First-principles data

Formula  Symmetry  Case  Method  Remark  Result  experiment
BiInTe  P-3m1, no. 164  (01-13) surface plane  r2SCAN  on (01−13), next to In and Te  r²SCAN barrier height Eb for dissociative chemisorption of gaseous H2 0.843 eV; r²SCAN transition state energy for dissociative chemisorption of H2 0.84 eV; E_ads(dissociated H2, adjacent fragments, r2SCAN) 0.32 eV  -
Cu2TiSe3  C2/m, no. 12  -  r²SCAN+rVV10  -  calculated band gap Eg 0.3 eV  -
Cu3Au-type PtCu3  -  -  r2SCAN  -  mean atomic volume 12 Å3/atom  -
BeGeN2  Pna2_1, no. 33  -  HSE06  -  calculated band gap Eg 5.0 eV  BeGeN2 (Pmc21): band gap 4.9 eV (powder, diffuse reflectance)
Cd2ZnTe2Se  Imm2, no. 44  -  HSE06  -  formation energy -0.6 eV/atom  -
pyrochlore Lu2Ti2O7  -  (100) surface plane  r²SCAN+rVV10  a learned potential puts a cut that couldn't be used 0.24 J/m² lower  semilocal EA 3.92 eV; ionisation potential from a semi-local functional 7.01 eV  -
CaPtCd2  Cmcm, no. 63  -  r2SCAN  -  bulk modulus K 69 GPa  -
Zr3NbC4  R-3m, no. 166  -  revTPSS  -  mean atomic volume 12 Å3/atom  -
Fe2Co2Al7  C2/m, no. 12  -  r2SCAN  -  signed spin polarisation of the current (majority +, minority −) 95 %; smallest unscreened plasma frequency for any polarisation direction 3.25 eV; largest principal value of the plasma frequency tensor 3.59 eV; ρλ 27.9 10⁻¹⁶ Ω m²; ρ0λ along the optimal transport axis 25.0 10⁻¹⁶ Ω m²; resistivity × electron MFP, worst axis 31.4 10⁻¹⁶ Ω m²  -
Cd3ZnTe4  I-42m, no. 121  -  HSE06 with spin-orbit coupling where it matters, at 300 K  -  HSE06 density-of-states hole mass mdh 0.69 m₀  -
Ni4Ga3Ge  R3, no. 146  -  r2SCAN  -  net spin moment 0.0 μB per atom  -
CaPdAl  Pbcm, no. 57  -  r2SCAN  -  bulk modulus K 68 GPa  -
Ti5Hg3  Cmmm, no. 65  -  r2SCAN  -  mean atomic volume 18 Å3/atom  -
Hg2Cd2ZnSe5  C2, no. 5  -  r2SCAN  -  crystallographic density Dx 6.51 g/cm³; decomposition energy ΔEd (compound minus competing phases) 9 meV per atom; cohesive energy Ec 2.29 eV/atom  -
Ag3Hg2In3Te8  P-4  -  r²SCAN+rVV10  -  formation energy -0.3 eV/atom  -
AgHf14ZrO32  P1, no. 1  -  HSE06  -  calculated band gap Eg 1.7 eV  -
Ba3Ga2N4  Pnna, no. 52  -  r2SCAN  -  modulus of rigidity (G) 32 GPa; E 84 GPa  -
Ca2P2Se6  P2_1/c, no. 14  -  a search for surface states (r²SCAN+rVV10)  may differ on a face or cut of like energy  calculated extent of unoccupied surface states into the band gap 0.00 eV; calculated energy by which filled surface states extend into the bandgap 0.02 eV; calculated portion of the bandgap spanned by surface states 0.02 eV  -
V3MoO6  R3, no. 146  -  r2SCAN  -  mean atomic volume 10 Å3/atom  -
SiSeS  P21/c  -  r²SCAN+rVV10  -  formation energy -0.6 eV/atom  -
K2CuCl5  I4mm  -  r²SCAN+rVV10  -  net spin moment 0.0 μB per atom  -
Ta3SnC  Cmcm, no. 63  (130) surface plane  r2SCAN  -  surface energy σ 1.5 J m-2  -
NaCa8SmTi10Si10O50  P1, no. 1  -  r2SCAN  -  formation energy -3.3 eV/atom  -
AgHg2AlS4  I-42m, no. 121  neutral missing S atom  r2SCAN  -  vacancy-induced change in total magnetic moment 0.00 μB  -
Li2TeO4  P4_122, no. 91  -  HSE06  -  formation energy -1.6 eV/atom  -
MgGa2SnN4  I-4  (110) surface  r2SCAN  -  surface energy σ 2.1 J m-2  -
Ti4GaN2  P6_3/mmc, no. 194  -  r2SCAN  -  average surface energy γ_avg of the Wulff particle 2.137 J m-2; fractional area of the dominant set of symmetry-equivalent faces on the Wulff polyhedron 41 %; particle flatness (Wulff model) 1; elongation of the Wulff shape 1.24; sphericity Ψ of the equilibrium particle shape 0.94; formation energy of a 5 nm nanoparticle -1.154 eV/atom  -
La5Sb4Br  Immm  (010) surface  r²SCAN+rVV10  -  surface energy σ 0.7 J m-2  -
SrMg5  P6/mmm  no spin  r²SCAN+rVV10  -  crystallographic density Dx 2.09 g/cm³; cohesive energy Ec 1.89 eV/atom; electronic density of states at the Fermi level N(EF) 0.524 per eV per atom  -
rock-salt ZrP  -  (100) surface plane  r²SCAN+rVV10  -  electron work function 3.8 eV  -
Pd6Au2Al  P4_2/mnm, no. 136  (301) surface plane  RPBE  on (301), with the saddle 0.51 eV below the gas  DFT-RPBE O2 dissociation barrier starting from the gas-phase molecule 0.00 eV  -
BeZnSn2As4  I-4, no. 82  -  r2SCAN  -  crystallographic density Dx 5.35 g/cm³; decomposition energy ΔEd (compound minus competing phases) 5 meV per atom; cohesive energy Ec 3.16 eV/atom  -